Computed values

crystal	space group	system	method	remark	result	observed
Pb3MgS4	P4/mmm	+1% biaxial strain in the (001) plane	HSE06	-	CBM effective mass 0.17 m_e	-
Ta4Os2NiPdSn4	I-4	-1.5% biaxial strain in the (001) plane	r2SCAN	-	CBM effective mass 0.62 m_e	-
In4HgSe3	P2/c	on the lattice of In4HgTe3	r2SCAN	-	average nearest-neighbor distance 2.960 Å; ⟨d⟩ from the Se site to its 6 NNs 3.080 Å	-
Cu₅NiCo₂	C2/m	-	PBEsol	-	cell parameter a 5.297 Å; cell parameter along the b axis 8.229 Å; unit cell dimension c 4.807 Å; mass density 9.305 g/cm^3; average nearest-neighbor distance 2.404 Å; conventional unit cell angle β 122.7 deg	-
ZnSn₂Mg₃O₆	P4mm	at 3 GPa	HSE06+D3	-	computed VBM–CBM gap 2.41 eV	-
In₄AlP₃Bi₂	I4̄m2	-	WC	doubtful: it includes the strain energy of another functional's geometry	heat of formation -0.04 eV per atom	-
Be₃Hg₂Se₃Te₂	Cm	-1% [010] uniaxial strain	HSE06	-	cell parameter a 13.40 Å; cell parameter along the b axis 3.956 Å; unit cell dimension c 9.994 Å; mass density 6.540 g/cm^3; average nearest-neighbor distance 2.367 Å; smallest first-neighbour distance of beryllium 2.210 Å	-
AlIn₂ScN₄	I4/mmm	-	CAM-B3LYP	-	computed E_g (direct) 5.536 eV	-
Al₅Cu₃Pt₂	P4/mmm	+3.6% [110] uniaxial strain, lateral dimensions fixed	r2SCAN	-	density of states within about 0.2 eV of the Fermi energy 0.266 states/eV per atom; energy relative to the unstrained structure 9.487 meV atom⁻¹; uniaxial stress σ (positive in tension) 6.501 GPa	-
Zn₂Mg₂TeS₃	Cm	-	LDA+U	-	CBM effective mass 0.17 m_e	-
Ni₃RuSi₂	P6̄m2	-	r2SCAN	-	density of states within about 0.2 eV of the Fermi energy 0.573 states/eV per atom	-
Ge₃Si₂C	Cm	-1% equibiaxial strain in (001)	GFN1-xTB (tight binding)	-	computed VBM–CBM gap 0.00 eV	-
Rb₆H₄ClF	C2/m	-	PBEsol	-	lowest zone-centre optic mode frequency (negative when imaginary) 37.36 cm⁻¹; orientationally averaged electronic relative permittivity ε_r,∞ 2.689; long-wavelength refractive index n_∞ averaged over polarisation directions 1.640	-
InCo₂Y	P6₃/mmc	-	MACE-MPA-0 (machine-learned potential)	-	lowest zone-centre optic mode frequency (negative when imaginary) 77.59 cm⁻¹	-
YIr2Zn3	P6/mmm	-	PBEsol	-	volume per atom 16.4 A^3/atom	-
In₂Pt₃	P6₃/mmc	-3% [11̄00] uniaxial strain, lateral dimensions fixed	PBEsol	doubtful	density of states within about 0.4 eV of the Fermi energy 0.210 states/eV per atom	-
HfZrTi2Cr2Ru2	P-4m2	-	SevenNet-l3i5 (machine-learned potential)	-	volume per atom 15.9 A^3/atom	-
Lu₂AsTe	P6̄m2	-	HSE06	-	computed VBM–CBM gap 0.00 eV	-
8H-carborundum	-	-0.8% equibiaxial strain in (112̄0)	PBEsol	-	computed E_g (direct) 2.730 eV	unstrained SiC (cubic, F-43m): smallest direct gap 6.0 eV (300 K)
PtCo₃Nb₄Si₈	I4̄2m	-	PBEsol	-	density of states within about 0.4 eV of the Fermi energy 0.577 states/eV per atom	-
AuSe₂Br₆	P1̄	at 2 GPa	LDA	-	computed VBM–CBM gap 0.00 eV	-
SnAl₂MgO₆	P3̄m1	-	r2SCAN	-	mass density 4.318 g/cm^3; average nearest-neighbor distance 1.877 Å; cell parameter a 3.083 Å; unit cell dimension c 13.69 Å; ⟨d⟩ from the Sn site to its 6 NNs 2.062 Å	-
C₁₂H₁₆Cl₄N₂O₆Pt	P1̄	at 8 GPa	r2SCAN+D3(BJ)	-	volume per atom 8.6 A^3/atom	C12H16Cl4N2O6Pt (P-1) at ambient pressure: volume 11.36 Å³/atom (173 K, diffraction)
NiCo4	I4/mmm	-	PET-OMat-S (machine-learned potential)	-	K_0 170 GPa	-
C15 LaFe2	Fd-3m	-	PBEsol	-	elastic stiffness coefficient c44 36.11 GPa; maximum atom-resolved spin moment 1.937 μ_B; isotropic Poisson ratio (VRH) 0.346; longitudinal acoustic velocity (polycrystalline average) 4.017 km s⁻¹; transverse sound velocity v_t of the polycrystalline aggregate 1.948 km s⁻¹; θ_D from the mean sound velocity 257.9 K	-
CoPd2Zn	P4mm	+0.75% biaxial strain in the (001) plane	MVS	-	computed VBM–CBM gap 0.00 eV	-
Pt₂SnVS₈	P3m1	-	rev-vdW-DF2	-	volume per atom 19.3 A^3/atom	-
C₆Br₄O₆Ru₂	C2/m	at 8 GPa	rVV10	-	volume per atom 15.3 A^3/atom	-
Co₄VHf₃	P4/mmm	-	r2SCAN-L	-	net magnetic moment μ 0.62 μ_B/atom	-
Al₆Cu₃Co	P3m1	-1.5% [11̄00] uniaxial strain, lateral dimensions fixed	PBEsol	-	computed VBM–CBM gap 0.00 eV	-
Pd₃Ni₃V₂	Fmmm	-	WC	-	computed VBM–CBM gap 0.00 eV	-
CdSiF₆	R3̄	-	AM05	-	heat of formation -2.77 eV per atom	-